Zr2Ir (I4/mcm): theory against experiment

Debye temperature: calculated: r²SCAN 224 K | experiment: 200 K (calorimetric, low-temperature ac calorimetry); 209 K (tetragonal CuAl2 type, calorimetric, low-temperature specific heat)
Electron-phonon coupling: calculated: PBEsol+SOC 1.64 | experiment: 0.83 (tetragonal CuAl2 type, by McMillan's formula, specific heat and Tc)
Superconducting temperature: calculated: PBEsol+SOC, by Allen and Dynes formula 15 K; PBEsol+SOC, by McMillan's formula 13 K; PBEsol+SOC 14 K | experiment: 7.3 K; 7.26 K (by heat capacity, on a polycrystal)
Band gap: calculated: LDA 0.00 eV; r2SCAN+SOC 0.00 eV; TPSS 0.00 eV; GAM 0.00 eV; LDA (VWN) 0.00 eV; rev-vdW-DF2 0.00 eV; PBEsol+SOC 0.00 eV; PBEsol 0.00 eV; r2SCAN+rVV10 0.00 eV; AM05 0.00 eV; r²SCAN 0.00 eV; PBE 0.00 eV; HSE06 0.00 eV; optB88-vdW 0.00 eV | experiment: 0 eV (a metal, no gap)
Lattice constant a: calculated: PBEsol 6.463 Å; r²SCAN 6.504 Å | experiment: 6.512 Å
Lattice constant c: calculated: PBEsol 5.65 Å; r²SCAN 5.786 Å | experiment: 5.66 Å (tetragonal CuAl2 type, 300 K, powder XRD); 5.673 Å; 5.62 Å (C16)